Simulation summary

MS2 run on WMoP2I2 (space group P-6m2) finished: calculated band gap Eg = 0.00 eV
PBE0@PBE run on Si3N4 (space group Fd-3m), on the lattice of Ge3N4 finished: calculated band gap Eg = 4.51 eV [experiment: unstrained Si3N4 (amorphous): band gap = 5.0 eV (approximate value)]
HSE06 run on CaPb2Zr3O9 (space group P4mm), biaxially strained by -1.5% in the (001) plane, cell otherwise fixed finished: calculated band gap Eg = 3.72 eV
HSE06 run on zinc-blende PbTe (space group F-43m) finished: calculated band gap Eg = 1.03 eV [experiment: PbTe (Fm-3m): band gap = 0.32 eV (298 K)]
HSEsol run on MgCoTi2O6 (space group R3), uniaxial strain ε = +3.6% along [1-100] finished: calculated band gap Eg = 3.64 eV
HSE06@PBE run on bütschliite K2CaC2O6, (0001) plane strained biaxially by +3% finished: calculated band gap Eg = 6.35 eV
rSCAN run on AgP2VSe6 (space group C2) (remark: doubtful: the gap is so narrow that the bands may be crossed or inverted) finished: calculated band gap Eg = 0.13 eV
LDA run on IrNi2Si6 (space group I4/mmm) finished: calculated band gap Eg = 0.00 eV
PBE run on NaBiHf2O6 (space group P4/mmm), external pressure of 20 GPa finished: calculated band gap Eg = 2.38 eV
PBEsol run on ZnGeN2 (space group P3m1), (0001) plane strained biaxially by +1.5% finished: calculated band gap Eg = 0.00 eV [experiment: unstrained ZnGeN2 (Pna21): band gap = 3.2 eV]
PBE run on Mg2TiGeSe6 (space group R3) finished: calculated band gap Eg = 0.00 eV
GW (G₀W₀@PBE) run on α-SnS, (100) plane strained biaxially by +2.4% finished: calculated band gap Eg = 1.46 eV [experiment: unstrained SnS (orthorhombic (GeS-type, Pnma)): band gap = 1.09 eV (single crystal, 300 K, optical absorption)]
PBE run on SnGeCO (space group R3m) finished: calculated band gap Eg = 0.26 eV
PBEsol run on ordered AsGa0.5Al0.5N2 (space group P3m1), in the unit cell of In2GaAlN4 finished: calculated band gap Eg = 0.00 eV
HSE06 run on Pb2ZrHfO6 (space group Amm2) finished: calculated band gap Eg = 3.69 eV
PBE0@PBE run on Ca2MgF6 (space group Immm) finished: calculated band gap Eg = 9.80 eV
PBEsol run on CaF2-type NiSi2, uniaxial strain ε = -1% along [110] finished: calculated band gap Eg = 0.00 eV
LDA run on wurtzite InP (space group P63mc), +1.2% uniaxial strain along [0001] finished: calculated band gap Eg = 0.47 eV [experiment: InP (P63mc): band gap = 1.42 eV (nanostructure, 300 K, photoluminescence)]
HSE06 run on ordered W0.25Mo0.75S2 (space group Pmm2) finished: calculated band gap Eg = 1.35 eV
HSE06 run on Ba2TiSnO6 (space group Pmm2) finished: calculated band gap Eg = 3.61 eV
HSEsol run on W2V2S7Se (space group Pm), on the lattice of W2Mo2S7Se finished: calculated band gap Eg = 0.00 eV
PBEsol run on Ge6SeTe5 (space group Cm), (001) plane strained biaxially by -1% finished: calculated band gap Eg = 0.32 eV
HSE06 run on ordered CdS0.5Se0.5 (space group P3m1) finished: calculated band gap Eg = 1.46 eV
HSE06@PBE run on ordered InP0.75As0.25 (space group Cm), (010) plane strained biaxially by -0.5% finished: calculated band gap Eg = 1.06 eV